Simulation summary

orthorhombic ZrTiGe₂Se₈ in Immm by DFT (PBE) → volume per atom 24.7 Å3/atom
cubic ordered In₀.₇₅Al₀.₂₅P in P4̄3m, +1.2% biaxial strain in the (001) plane by WC → volume per atom 24.2 Å3/atom
cubic GdAg₃B in Pm3̄m by MACE-MPA-0 (machine-learned potential) → volume per atom 18.9 Å3/atom
monoclinic ordered In₀.₂₅Al₀.₇₅N in Cm, +1.5% uniaxial strain along [010] by PET-MAD-S 1.6 (machine-learned potential) → volume per atom 11.7 Å3/atom
Sn2FeNbO6 in P4/mmm by WC (remark: doubtful) → volume per atom 12.4 Å3/atom
monoclinic Ir₃Rh in C2/m by DFT (PBEsol) → volume per atom 13.9 Å3/atom
Ga3Te2S in I4/mmm, at 3 GPa by r2SCAN+rVV10 → volume per atom 21.7 Å3/atom
Ti₂InN MAX phase, at 6 GPa by SevenNet-l3i5 (machine-learned potential) → volume per atom 14.0 Å3/atom
bcc Fe by DFT (PBE) → volume per atom 11.4 Å3/atom; vs expt.: volume = 11.78 Å³/atom (298 K, diffraction)
rhombohedral V₃MoO₆ in R3, +0.8% biaxial strain in the (0001) plane by r2SCAN meta-GGA (remark: doubtful) → volume per atom 10.3 Å3/atom
Hf3NbC2N2 in Cm, -1.5% uniaxial strain along [001] by PET-MAD-S 1.6 (machine-learned potential) → volume per atom 11.7 Å3/atom
orthorhombic IrPdSi₂ in Pmn2₁ by DFT (PBE) → volume per atom 14.7 Å3/atom
cubic ordered Sn₀.₅Ge₂.₅N₄ in F4̄3m, -0.8% uniaxial strain along [001] by DFT (PBE) → volume per atom 10.8 Å3/atom
B2 PdAl in Pm3̄m by DFT (PBE) → volume per atom 14.7 Å3/atom
antiperovskite Sc₃InC in Pm3̄m by DFT (PBE) → volume per atom 18.9 Å3/atom
In4AsSb3 in P-43m by r2SCAN meta-GGA → volume per atom 33.5 Å3/atom